Computed values

compound & space group & method & computed widest gap in the density of states around E$_F$ [eV] & computed energy gap between occupied and unoccupied states [eV] & experiment \\
\hline
brownmillerite barium indium oxide & - & GGA-PBEsol & 0.993 & 0.993 & optical gap 2.94 eV (at an unstated temperature, by diffuse reflectance spectroscopy, on a polycrystal) \\
H$_6$IrK$_2$Rb & Fm$\bar{3}$m & DD-RSH-CAM & 6.457 & 6.457 & - \\